hexagonal GeSb₄Te₇ was studied in DFT-LDA (remark: doubtful: it includes the strain energy of another functional's geometry), where its formation energy from the elements equals -0.09 eV per atom. Experimentally, it has a formation enthalpy of -135.32 kJ/mol (layered tetradymite-like, 298 K, silver-saturated, extrapolated from 455-505 K, EMF of galvanic cells).
Zn₂SSe [R3m] was studied in PBE+D3(BJ), where its formation energy from the elements equals -0.76 eV per atom.
Within GGA-PBE, Ba₂Al₄AsP₃ [P2₁] (-1.5% uniaxial deformation along [100]) is found to have a d_max from As to its first coordination shell of 2.571 angstrom and an average transverse strain of 0.567 %.
klockmannite CuSe (-1.6% (0001) biaxial strain) was studied in GGA-PBEsol, where its mean atomic volume equals 19.0 Å³ per atom. Experimentally, unstrained CuSe (P63/mmc) has a volume of 19.31 Å³/atom (diffraction).
Within GGA-PBEsol, PrBi₂O₄I [P4/mmm] (P = 4 GPa) is found to have a calculated bandgap of 0.00 eV.
Within DFT-LDA, SrPbTi₂S₆ [P4/mmm] (P = 2 GPa) is found to have a density of states within about 0.2 eV of the Fermi energy of 0.299 states/eV per atom.
Ca₂BiTaO₆ [I4/m] (P = 10 GPa) was studied in GGA-PBE, where its relative change in volume ΔV/V0 equals -6.588 %.
Within DFT-LDA, Mn₂SSe [P4mm] (+1.5% (001) biaxial strain) is found to have a net magnetic moment μ of 0.00 μB/atom.
Ag₂CuAl [Pmm2] was studied in GGA-PBEsol, where its frequency of the lowest Γ-point optical mode (negative values denote imaginary frequencies) equals 80.17 cm^-1.
tetragonal TlS [I4/mcm] (at 2 GPa) was studied in SCAN, where its calculated bandgap equals 0.49 eV. In experiments on TlS (I4/mcm) at ambient pressure, the band gap is 0.94 eV (thermal gap from electrical transport).
Within GGA-PBEsol, Na₂LiMnF₆ [Fm3̄m] is found to have a density ρ of 3.192 g/cc, an average nearest-neighbor distance ⟨dNN⟩ of 2.080 angstrom, an a-axis length of 7.728 angstrom and an average of the 12 shortest interatomic distances from the Na site of 2.732 angstrom.
Within GGA-PBE, Pt₂Si [I4/mmm] (P = 2.5 GPa) is found to have a calculated bandgap of 0.00 eV.
Within PBE+D3(BJ), Sb₂SSe₂ [P3m1] (P = 3 GPa) (remark: doubtful: the gap is so narrow that the bands may be inverted) is found to have a CBM effective mass of 0.22 m_0.
YTi₂Si₂ [P3̄m1] was studied in GGA-PBE (remark: doubtful: it includes the strain energy of another functional's geometry), where its formation energy from the elements equals -0.42 eV per atom.
Within GGA-PBE, SrHfO₃ [Imma] (+3% (001) biaxial strain) is found to have a d_max from O to its first coordination shell of 2.151 angstrom and a strain perpendicular to the (001) plane of -1.936 %.
Within GGA-PBE, TiGeO₄ [P4̄2₁m] (-2.25% (001) biaxial strain) is found to have a strain energy of 11.61 meV atom⁻¹ and an average in-plane stress (tensile positive) of -7.994 GPa.
Within MACE-MPA-0 (machine-learned potential), Ba₃PbO [Pm3̄m] (lattice parameters set to Sr₃PbO values) is found to have a bulk modulus of 77 GPa.
Within DFT-LDA, 1T-SnSe₂ [P3̄m1] (P = 2 GPa) (remark: without LO-TO splitting) is found to have a highest Γ-point phonon frequency of 245 cm^-1.
Within PET-OMAD-S (machine-learned potential), rock-salt TiN [Fm3̄m] (+2.25% (001) biaxial strain) is found to have a strain energy of 18.10 meV atom⁻¹ and an average in-plane stress (tensile positive) of 13.03 GPa.
moissanite-6H (SiC) was studied in r²SCAN, where its directional harmonic mean hole mass ⟨1/mh*⟩⁻¹ equals 0.601 m_0. In experiments on it, the hole mass is 1 m_e (6H, p-type, Hall measurements).
Within GGA-PBEsol, orthorhombic RuB₂ (-0.8% uniaxial deformation along [100]) is found to have a d_max from B to its first coordination shell of 1.868 angstrom and an average transverse strain of 0.181 %.
Cs₆CuAgO₂ [P6̄m2] (-1.5% (0001) biaxial strain) was studied in HSE (remark: doubtful: the k-points may have missed a band edge, or a crossing of bands), where its calculated bandgap equals 2.30 eV.
Mg3Ir [P63/mmc] was studied in GGA-PBE, where its density ρ equals 6.265 g/cc, its average nearest-neighbor distance ⟨dNN⟩ equals 2.808 angstrom, its a-axis length equals 5.916 angstrom, its lattice constant c equals 4.637 angstrom and its average of the 12 shortest interatomic distances from the Mg site equals 2.928 angstrom. Experimentally, Mg3Ir (P63/mmc) has a = 4.549, c = 8.229 Å (diffraction).
Within PBE+D3(BJ), Ga₂TeSe [R3m] (remark: without LO-TO splitting) is found to have a highest Γ-point phonon frequency of 292 cm^-1.